DFT results

At the r2SCAN meta-GGA level, ZrFeAl4 in Pmma, #51 shows a stiffness matrix element C44 of 87.2 GPa, a stiffness matrix element C55 of 62.9 GPa and a stiffness matrix element C66 of 95.8 GPa.
At the r2SCAN+rVV10 level, K2NiVS4 in Fddd, #70 shows a volume of 24 Å³/atom.
According to r2SCAN meta-GGA, TiFe6Ga in P4/mmm, #123 has an E_form of -0.1 eV/atom.
At the r2SCAN+rVV10 shifted to the HSE06 gap level, CsBeScTe3 in Cmcm, #63 shows a refractive index n (λ → ∞) of 2.60, a high-frequency relative permittivity of 6.77, a n at 589 nm of 2.98, an optical anisotropy Δn in the long-wavelength limit of 0.267, a refractive-index anisotropy at 589 nm of 0.490 and a direct optical absorption onset E_onset at 1 μm⁻¹ of 1.72 eV.
According to r2SCAN+rVV10 shifted to the HSE06 gap, Rb4Y3NpS8 in R-3m has a refractive index n (λ → ∞) of 2.18, a high-frequency relative permittivity of 4.74, a n at 589 nm of 2.40, an optical anisotropy Δn in the long-wavelength limit of 0.168, a refractive-index anisotropy at 589 nm of 0.377 and a direct optical absorption onset E_onset at 1 μm⁻¹ of 1.91 eV.
According to r2SCAN+U, Li3Ni2OsO6 in C2/m has an E_form of -1.7 eV/atom.
At the r2SCAN meta-GGA level, LiSr2TcH6 in P-3m1, #164 shows a shear modulus of elasticity of 22.8 GPa, a Young modulus of 57.1 GPa, a Poisson's ratio ν of 0.25, a mass per unit volume of 3.95 g/cm³, a bulk modulus (K) of 36.8 GPa and an A^U of 4.3.
At the r2SCAN+U+rVV10 level, RbCoAsCl6 in C2, #5 shows a net magnetization of 0.3 μB per atom.
According to r2SCAN meta-GGA, Y2Pd5Ga4 in Fmmm, #69 has a position of the reflectivity dip of 440 nm and a dip reflectivity R_dip of 38 %.
According to r2SCAN meta-GGA, damiaoite (PtIn2) has a shear modulus of elasticity of 31.4 GPa, a Young modulus of 85.8 GPa, a Poisson's ratio ν of 0.37, a mass per unit volume of 10.7 g/cm³, a bulk modulus (K) of 108 GPa and an A^U of 0.02. Experiment gives it a density of 10.94 g/cm³ (damiaoite).
According to r2SCAN meta-GGA, VNi4Pt3 in I4/mmm, #139 has a bandwidth of hyperbolic dispersion of 0.00 eV and an average interband ε₂ between 800 and 2500 nm of 83.
According to r2SCAN meta-GGA, Pd12SnSb3 in P4/mmm has a mean Bader basin volume V_Bader of Pd of 16.0 Å³, a mean Bader basin volume V_Bader of Sn of 15.7 Å³ and a mean Bader basin volume V_Bader of Sb of 17.3 Å³.
According to r2SCAN meta-GGA, Cr2CAs in R-3m, #166 has an arsenic electric field gradient (Vzz) of -12.3 ×10²¹ V/m², an As quadrupolar asymmetry parameter ηQ of 0.00, an abs(CQ) for As of 92.5 MHz and a highest-frequency As NQR line of 46.3 MHz.
At the r2SCAN meta-GGA level, Pt9Cu2Ag in P4/mmm shows a calculated band gap of 0.0 eV.
According to r2SCAN+rVV10, La5Sn2N2 in P4/mmm, #123 has a nearest-neighbour La–N distance of 2.40 Å and a nearest-neighbour La–Sn distance of 3.31 Å.
At the r2SCAN+U level, Bi2ZnVO6 in P4mm, #99 shows a conduction-band effective mass of 0.41 mₑ.
According to r2SCAN meta-GGA, La2Ru2Ga in Cmce, #64 has a ρλ along the worst axis of 26.1 ×10⁻¹⁶ Ω m².
At the r2SCAN meta-GGA level, La2MgZrO in P4/mmm, #123 shows a mean net atomic charge of La from Bader analysis of 0.79 e, a mean net atomic charge of Mg from Bader analysis of 0.08 e, a mean net atomic charge of Zr from Bader analysis of -0.17 e and a mean net atomic charge of O from Bader analysis of -1.49 e.
According to r2SCAN meta-GGA, LaMg4Ga2 in Cmmm, #65 has a reflectance (λ = 450 nm) of 67 %, a reflectance (λ = 550 nm) of 62 %, a reflectance (λ = 633 nm) of 63 % and a reflectance (λ = 650 nm) of 63 %.
At the r2SCAN+rVV10 level, C4H12BN in P-1, #2 shows a volume of 7 Å³/atom. When it is measured, the volume is 7.75 Å³/atom (173 K, diffraction).
At the r2SCAN+rVV10 level, CuC2O4·3H2O in Pcca shows a mh* (∥ a) of 16 mₑ.
At the r2SCAN+rVV10 level, C3HAg2N3O3 in C2/c, #15 shows a conduction-band density-of-states effective mass of 3.6 mₑ, an effective DOS Nc (T = 300 K) of 1.7e+20 per cm³, a splitting between the lowest and second-lowest conduction bands of 0.26 eV, a mh of 2.4 mₑ, a density-of-states mass md* for holes of 4.7 mₑ and a VB effective density of states at room temperature of 2.6e+20 per cm³.
According to r2SCAN+U, hexagonal RbNiF3 in P63/mmc has a conduction-band effective mass of 6.20 mₑ.
At the r2SCAN meta-GGA level, La2RhSi in Amm2 shows an average interband ε₂ between 800 and 2500 nm of 35.